DFT results

crystal & symmetry & functional & volume [Å³ per atom] & observed \\
\hline
B2 RhIn & - & r²SCAN & 16 & volume = 16.32 Å³/atom (diffraction) \\
ZrNiB4 & Cmmm & r²SCAN & 9 & - \\
Al2SbP & No. 122 & HSE06+D3 & 24 & - \\
GeSiTe3 & No. 14 & r²SCAN+rVV10 & 32 & - \\
barium tritelluride & No. 113 & r²SCANh & 36 & - \\
CdSb2S4 & C2/m & HSE & 27 & - \\
Ag2MgSiTe4 & I-4 & r²SCAN & 31 & - \\
Rb4TiO4 & No. 2 & r²SCAN & 21 & - \\
TiNbTc2 & No. 225 & r²SCAN & 15 & - \\
Ba2CuOsO6 & I4/mmm & r²SCAN & 13 & - \\
Cu2InBS4 & No. 82 & r²SCAN & 17 & - \\
MgMo2O4 & Fd-3m & r²SCANh & 12 & - \\